{"formula": "TaZrS₄", "sg": "Cm", "xc": "HISS", "calculated bandgap energy [eV]": 0.00}
{"formula": "SnPb₂S₃", "sg": "Immm", "case": "+1.5% biaxial strain in the (010) plane, other dimensions held", "xc": "HSE", "calculated bandgap energy [eV]": 0.50}
{"formula": "Hg₂AgBSe₄", "sg": "I4̄", "case": "-1.6% biaxial strain in the (001) plane", "xc": "r²SCAN", "calculated bandgap energy [eV]": 0.15}
{"formula": "Na2ClBr", "sg": "P4/mmm", "xc": "PBEsol+D3(BJ)", "calculated bandgap energy [eV]": 4.76}
{"formula": "ZrCaN₂", "sg": "R3̄m", "xc": "GLLB-SC", "calculated bandgap energy [eV]": 1.94}
{"formula": "ZnSrC₂O₆", "sg": "R3̄", "xc": "HSE", "calculated bandgap energy [eV]": 6.05}
{"formula": "VInO₄", "sg": "Cmcm", "xc": "HSE", "calculated bandgap energy [eV]": 4.66}
{"formula": "PtLaSi", "sg": "I4₁md", "case": "-0.5% biaxial strain in the (001) plane", "experimental value": "unstrained PtLaSi (tI12, I41md): band gap = 0 eV (a metal, no gap)", "xc": "HSE", "calculated bandgap energy [eV]": 0.00}
{"formula": "IrCoNb₂", "sg": "P4/mmm", "xc": "HSE12s", "calculated bandgap energy [eV]": 0.00}
{"formula": "A15 V₃Ge", "case": "-0.5% uniaxial strain along [001]", "experimental value": "unstrained V3Ge (A15, Pm-3n): band gap = 0 eV (a metal, no gap)", "xc": "GGA-PBEsol", "calculated bandgap energy [eV]": 0.00}
{"formula": "GaIn₂N₂As", "sg": "P3m1", "case": "+1.5% shear strain between [1-100] and [11-20]", "xc": "TASK", "calculated bandgap energy [eV]": 0.00}
{"formula": "Al₄TiY", "sg": "F4̄3m", "case": "on the lattice of YScAl4", "xc": "HISS", "calculated bandgap energy [eV]": 0.00}
{"formula": "Al₃P₂Sb", "sg": "I4̄m2", "xc": "HSEsol", "calculated bandgap energy [eV]": 1.56}
{"formula": "KAuO2", "sg": "Cmcm", "xc": "DSH", "calculated bandgap energy [eV]": 5.23}
{"formula": "TlNaSe₂", "sg": "R3̄m", "xc": "N12-SX", "calculated bandgap energy [eV]": 0.75}
{"formula": "Al₃InP₃As", "sg": "Pmm2", "xc": "HISS", "calculated bandgap energy [eV]": 2.34}
{"formula": "In₂Ba₃O₆", "sg": "I4/mmm", "case": "+1.5% shear strain between [110] and [001]", "experimental value": "unstrained In2Ba3O6 (tetragonal, I4/mmm): band gap = 2.8 eV (powder)", "xc": "HSE", "calculated bandgap energy [eV]": 2.14}
{"formula": "AuSn", "sg": "I4/mmm", "experimental value": "AuSn (B8_1, P63/mmc): band gap = 0 eV (a metal, no gap)", "xc": "HSEsol", "calculated bandgap energy [eV]": 0.00}
{"formula": "Sn₃Si₅", "sg": "R3m", "case": "at 4 GPa", "xc": "HSE", "calculated bandgap energy [eV]": 0.69}
{"formula": "GaB₄P₄Sb", "sg": "Imm2", "xc": "HSE", "remark": "doubtful", "calculated bandgap energy [eV]": 0.38}
{"formula": "RbF₂", "sg": "I4/mmm", "xc": "LDA", "calculated bandgap energy [eV]": 0.00}
{"formula": "Mo₂Nb₂SSe₇", "sg": "P3m1", "xc": "HISS", "calculated bandgap energy [eV]": 0.00}
{"formula": "AlMgB₄", "sg": "Immm", "experimental value": "AlMgB4 (phase not stated): band gap = 0 eV (a metal, no gap)", "xc": "WC", "calculated bandgap energy [eV]": 0.00}
{"formula": "BiAgCuKCl₆", "sg": "R3", "xc": "MS2", "calculated bandgap energy [eV]": 2.26}
{"formula": "Hf₂N₂Se", "sg": "P6₃/mmc", "case": "+0.75% biaxial strain in the (0001) plane", "xc": "DSH", "calculated bandgap energy [eV]": 1.64}
{"formula": "Ti₃WC₄", "sg": "Pmm2", "xc": "r²SCAN", "calculated bandgap energy [eV]": 0.00}
{"formula": "AlIn₂BP₄", "sg": "I4̄2m", "xc": "HSE", "calculated bandgap energy [eV]": 1.81}
{"formula": "Ag₂BeIBr₃", "sg": "Cm", "xc": "HSE", "calculated bandgap energy [eV]": 3.70}
{"formula": "Al₄Ag", "sg": "R3̄m", "xc": "GGA-PBEsol", "calculated bandgap energy [eV]": 0.00}
{"formula": "Ir₂Mg", "sg": "Fd3̄m", "xc": "HSE", "calculated bandgap energy [eV]": 0.00}
{"formula": "Ca₃N₂", "sg": "P3̄m1", "experimental value": "Ca3N2 (α, anti-bixbyite, Ia-3): band gap = 1.55 eV", "xc": "HSE", "calculated bandgap energy [eV]": 2.74}
{"formula": "PbSn₃Ba₂O₆", "sg": "P1", "xc": "DD-RSH-CAM", "calculated bandgap energy [eV]": 2.27}